Computed values

Compound	Theory	Formation energy [eV per atom]	expt.
hexagonal PbPt	r²SCAN, corrected for spin-orbit coupling	-0.2	formation enthalpy -69 kJ/mol (give or take 0.034, by direct synthesis calorimetry)
rhombohedral antimony telluride	BEEF-vdW, with its ensemble's spread	-0.1	formation enthalpy -56.5 kJ/mol, or -0.117 eV/atom (rhombohedral, 298 K)